According to DFT (LDA), RuRh2Zn (space group Cmmm, #65) (remark: doubtful: it includes the strain energy of another functional's geometry) has a formation energy of -0.06 eV per atom.
According to DFT-HSE06, ScAgGa (space group Imm2) has a formation energy of -0.49 eV per atom.
According to MACE-MPA-0 (machine-learned potential), ZrPdGe (space group P-62m, #189) has a formation energy of -0.87 eV per atom.
At the DFT-HSE06 level, Ti3Cu4Si2 (space group P-62m) shows a formation energy of -0.41 eV per atom.
According to RPA@r2SCAN, AgRhPdZn (space group F-43m, #216) has a formation energy of -0.13 eV per atom.
According to SOGGA, ordered Al2Se0.5S2.5 (space group P1, #1) has a formation energy of -0.94 eV per atom.
According to rev-vdW-DF2, Zr4C3N (space group Pm-3m, #221) has a formation energy of -1.29 eV per atom.
According to PBEsol+SOC, NaLi2Bi (space group Immm, #71) has a formation energy of -0.50 eV per atom.
At the mBEEF level, Ba3Sc4O9 (space group R-3, #148) (remark: doubtful: it includes the strain energy of another functional's geometry) shows a formation energy of -3.52 eV per atom.
At the DFT-HSE06 level, AgAl4 (space group R-3m, #166) (remark: doubtful: it includes the strain energy of another functional's geometry) shows a formation energy of -0.02 eV per atom.
At the AM05 level, Au3AgZn2 (space group P4/mmm, #123) (remark: doubtful: it includes the strain energy of another functional's geometry) shows a formation energy of -0.17 eV per atom.
According to DFT-r2SCAN, HfNb3C2N2 (space group Pmmm) has a formation energy of -1.06 eV per atom.
According to DFT-r2SCAN, ZnSb2 (space group Pna2_1, #33) has a formation energy of -0.08 eV per atom.
At the DFT-HSE06 level, CdCu6Si (space group P-6m2, #187) (remark: doubtful: it includes the strain energy of another functional's geometry) shows a formation energy of 0.01 eV per atom.
According to DFT-r2SCAN, TiAl3Co4 (space group Im-3m, #229) (remark: doubtful: a missing or small moment may come from starting with too little spin, or none) has a formation energy of -0.52 eV per atom.
At the DFT-PBEsol level, TiInSeS (space group R3m, #160) shows a formation energy of -0.97 eV per atom.
At the DFT-r2SCAN level, CsNaCaH4 (space group I4mm, #107) (remark: doubtful: it relaxed to a cell whose proportions differ from the given one's by over 8%) shows a formation energy of -0.34 eV per atom.
According to vdW-DF2, Hf2MoRu (space group P4/mmm, #123) has a formation energy of -0.41 eV per atom.
According to r2SCAN+rVV10, K3Bi3Te2SSe3 (space group Cm, #8) has a formation energy of -0.85 eV per atom.
According to RPA@r2SCAN, AgRhCuSi (space group F-43m) has a formation energy of -0.06 eV per atom.
According to DFT-PBEsol, LuAuOSe (space group Cmme, #67) has a formation energy of -1.86 eV per atom.
According to BEEF-vdW, Ta2W3CN4 (space group P-6m2) has a formation energy of -0.32 eV per atom.
At the DFT-PBEsol level, ordered NaScSe0.5Te1.5 (space group C2, #5) shows a formation energy of -1.04 eV per atom.
According to SevenNet-l3i5 (machine-learned potential), titanite-type CaSi2O5 has a formation energy of -2.84 eV per atom. Experiment gives CaSi2O5 (P-1) a formation enthalpy of -2483 kJ/mol (by high-temperature oxide melt calorimetry).